Computed values

| formula | symmetry | theory | calculated band gap [eV] | expt. |
|---|---|---|---|---|
| monoclinic Cu2Al2Te3S | C2 | PBEsol | 0.99 | - |
| tetragonal SrTiN2 | P4/nmm | LDA | 0.59 | band gap = 1.63 eV (polycrystal, optical absorption edge) |